Calculated properties

formula, symmetry, system, experiment, functional, remark, result
CoAg2Cu, Pmm2, at 12 GPa, -, DFT (PBEsol), -, D(E) averaged from about 0.2 eV below to about 0.2 eV above EF 0.885 states/eV per atom; spin polarization P close to the Fermi level -64.76 %; largest on-site spin moment 1.524 Bohr magnetons
ordered AlTe0.5Se0.5, R3m, -, -, PBE+D4, without LO-TO splitting, top zone-centre optical mode 447 cm⁻¹
Mn2ZrTiO6, R3, "+3.6% biaxial strain in the (0001) plane, other dimensions held", -, HSE06 hybrid DFT, not the ground state, theoretical band-gap energy 2.65 eV
Au2CuSn3, C2/m, -, -, DFT (PBEsol), -, D(E) averaged from about 0.4 eV below to about 0.4 eV above EF 0.355 states/eV per atom
Cd4GaNi5, P4/m, -, -, DFT-LDA, doubtful: it includes the strain energy of another functional's geometry, enthalpy of formation -0.04 eV/atom
Al2GaN4Y, P-42m, -, -, SevenNet-0+D3(BJ) (machine-learned potential), -, lowest optical phonon frequency at Γ (imaginary shown as negative) 164.0 cm⁻¹
Co3NiSi8, I4/mmm, -, -, PET-OMat-S (machine-learned potential), -, mean atomic volume 12.8 Å3/atom
La2ScNb, Pmm2, -, -, DFT (PBE), -, D(E) averaged from about 0.2 eV below to about 0.2 eV above EF 1.318 states/eV per atom
Al4CuRh, P4/mmm, at 10 GPa, -, DFT (PBEsol), -, mean atomic volume 15.2 Å3/atom
PbTiO3, Amm2, -3% biaxial strain in the (100) plane, -, GW (G₀W₀@PBE), -, theoretical min. direct gap 3.835 eV
InGa7Se8, P3m1, +1.2% shear strain between [1-100] and [0001], -, r2SCAN+D3(BJ), -, theoretical band-gap energy 1.26 eV
AlClO, Pmmn, +1% uniaxial strain along [100], -, PBE+D3, -, total energy per atom referenced to zero strain 0.801 meV/atom; uniaxial tensile stress (negative in compression) 1.686 GPa
O6PbSrTi2, Amm2, -, -, r2SCAN meta-GGA, doubtful, mean NN distance 2.012 angstrom
O4PbRu, Cmmm, at 4 GPa, -, DFT (PBE), -, a-axis lattice constant 6.799 angstrom; b-axis lattice constant 6.813 angstrom; c lattice constant 3.270 angstrom; density ρ 8.162 g/cm^3; mean NN distance 2.013 angstrom; distance from lead to the closest atom in its first coordination shell 2.181 angstrom
N2RuTa, P3m1, -, -, PET-MAD-S 1.6 (machine-learned potential), -, modulus of rigidity (Hill average) 29.13 GPa; isotropic Young's modulus in the Voigt–Reuss–Hill (VRH) scheme 83.79 GPa; elastic stiffness coefficient c11 330.1 GPa; elastic stiffness coefficient c12 203.7 GPa; elastic stiffness coefficient c13 170.0 GPa; elastic stiffness coefficient c33 295.6 GPa
ordered Zr0.5Ti0.5O2, Cmmm, +3.6% biaxial strain in the (001) plane, -, rigid-ion Morse (force field), -, total energy per atom referenced to zero strain 40.50 meV/atom; average in-plane stress (σxx + σyy)/2 (tensile > 0) 14.67 GPa
ordered Ge0.625Si0.375, P3m1, +3% biaxial strain in the (0001) plane, -, DFT (PBE), -, mean atomic volume 23.6 Å3/atom
cubic CaO3Si perovskite, Pm-3m, -, "density 4.23 g/cm³ (perovskite, 298 K)", DFT (PBE), -, "density ρ 4.105 g/cm^3; mean NN distance 1.954 angstrom; a-axis lattice constant 3.609 angstrom; ⟨dNN⟩ (Ca site, 12-fold coordination) 2.552 angstrom"
ordered Ba0.5Sr0.5TiO3, P4mm, +0.8% uniaxial strain along [110], "Ba0.5Sr0.5TiO3 (alloy, Pm-3m): optical gap 3.96 eV (film)", DFT (PBEsol), -, theoretical band-gap energy 1.82 eV
C3Nb2Ta, Immm, +1.5% biaxial strain in the (001) plane, -, DFT (PBE), -, D(E) averaged from about 0.2 eV below to about 0.2 eV above EF 0.354 states/eV per atom; total energy per atom referenced to zero strain 9.905 meV/atom; average in-plane stress (σxx + σyy)/2 (tensile > 0) 9.239 GPa
Hf2NbO6, P-3m1, -, -, MACE-MPA-0 (machine-learned potential), -, lowest optical phonon frequency at Γ (imaginary shown as negative) 89.09 cm⁻¹
CdSiZn, Fmmm, on the lattice of CuCdSi, -, DFT (PBEsol), -, D(E) averaged from about 0.2 eV below to about 0.2 eV above EF 0.405 states/eV per atom
O5Ta2, Pmmn, +0.75% biaxial strain in the (001) plane, unstrained O5Ta2 (Pmmm): volume 12.73 Å³/atom (diffraction), PET-OMat-S (machine-learned potential), -, mean atomic volume 14.3 Å3/atom
La2LuAlO6, C2/m, -3.6% uniaxial strain along [010], -, r2SCAN meta-GGA, -, total energy per atom referenced to zero strain 12.72 meV/atom; uniaxial tensile stress (negative in compression) -8.742 GPa